When the (10-10) surface of Sc3Ru3BP2 (P-62m) (22.6 Å film) is calculated with PBEsol, the density of states within about 0.2 eV of the Fermi level is 0.350 states/eV per atom.
In experiments on undoped Sr2ScO3F (K2MgF4-type layered perovskite, I4/mmm), the band gap is 5.38 eV (powder, diffuse reflectance spectroscopy). When a neutral F vacancy in Sr2ScO3F (P4/nmm) (28-atom cell) is calculated with HSE06, the calculated widest gap near the Fermi level is 2.405 eV, the calculated gap between filled and empty levels is 0.966 eV, the net spin moment of the cell is 1 μB and the largest spin moment on one atom is 0.033 μB.